First-principles data

monoclinic Mn4NCl5 (C2, monoclinic) by r2SCAN+U -> net moment 0.0 μB per atom
tetragonal Sr2MnTiO6 (P4/mmm, tetragonal) by r2SCAN+U -> net moment 0.0 μB per atom
tetragonal Ca3Fe2O5Br2 (I4/mmm, tetragonal) by r2SCAN+rVV10 -> net moment 0.0 μB per atom
BeAl2SiN4 (Pc) by DFT-r2SCAN -> net moment 0.0 μB per atom
Heusler Pd2TiSn by DFT-r2SCAN -> net moment 0.0 μB per atom
cubic Li2CuAs (F-43m, cubic) by r2SCAN+rVV10 -> net moment 0.0 μB per atom
orthorhombic NpSI (Pmmn, orthorhombic) by r2SCAN+rVV10 -> net moment 0.0 μB per atom
trigonal Th2Pt5In4 (P3m1, trigonal) by DFT-r2SCAN -> net moment 0.0 μB per atom
tetragonal ordered Rb0.2K0.8Cl (P4/m, tetragonal) by r2SCAN+rVV10 -> net moment 0.0 μB per atom
tetragonal La2RuP2 (P4/nmm, tetragonal) by DFT-r2SCAN -> net moment 0.0 μB per atom
tetragonal Li2MgHfO4 (I-4m2, tetragonal) by DFT-r2SCAN -> net moment 0.0 μB per atom
MoSeBr (F-43m) by HSE06+D3 -> net moment 0.0 μB per atom
monoclinic MgCr2HfN4 (P2/m, monoclinic) by DFT-HSE06 -> net moment 0.0 μB per atom
cubic Cs2TlCeI6 (Fm-3m, cubic) by r2SCAN+U (remark: the magnetic order is undecided) -> net moment 0.1 μB per atom
GeNb2O6 (Cc) by DFT-r2SCAN -> net moment 0.0 μB per atom
monoclinic manganese phosphorus trisulfide (C2/m, monoclinic) by r2SCAN+rVV10 -> net moment 0.0 μB per atom
tetragonal LaCo4B4 (P42/n, tetragonal) by DFT-PBE -> net moment 0.0 μB per atom
monoclinic NaLa2RhO6 (P21/c, monoclinic) by DFT-r2SCAN (remark: the magnetic order is undecided) -> net moment 0.2 μB per atom
OH2SeCl2 (P1) by r2SCAN+D4 -> net moment 0.0 μB per atom
cubic W3Co2Si (Fd-3m, cubic) by DFT-r2SCAN (remark: the magnetic order is undecided) -> net moment 0.5 μB per atom
K2MoF5 (P4/mmm) by r2SCAN+U -> net moment 0.0 μB per atom
orthorhombic LuSCl (Pmmn, orthorhombic) by DFT-PBE -> net moment 0.0 μB per atom
orthorhombic RbCuF4 (Immm, orthorhombic) by DFT-r2SCAN -> net moment 0.0 μB per atom
tetragonal Pt6S5Br2 (I-4m2, tetragonal) by HSE06+D3 -> net moment 0.0 μB per atom
orthorhombic CuPtAsS2 (Cmc21, orthorhombic) by DFT-PBE -> net moment 0.0 μB per atom
monoclinic NH3Br (Cm, monoclinic) by r2SCAN+D4 -> net moment 0.0 μB per atom
rhombohedral sodium metaborate (R-3c, rhombohedral) by r2SCAN+rVV10 -> net moment 0.0 μB per atom
monoclinic cobalt metavanadate (C2/m, monoclinic) by DFT-PBE -> net moment 0.3 μB per atom [lab value: saturation moment per atom 0.5 μB (powder, in a saturating field, 2 K, SQUID-VSM)]
ZnMnO3 (R3c) by r2SCAN+U -> net moment 0.6 μB per atom
tetragonal Ga2TeSe2 (I41md, tetragonal) by DFT-PBE -> net moment 0.0 μB per atom
C3O3N3Br3 (Fmm2) by r2SCAN+D4 -> net moment 0.0 μB per atom
tetragonal CaAu2F8 (I4/m, tetragonal) by DFT-r2SCAN -> net moment 0.0 μB per atom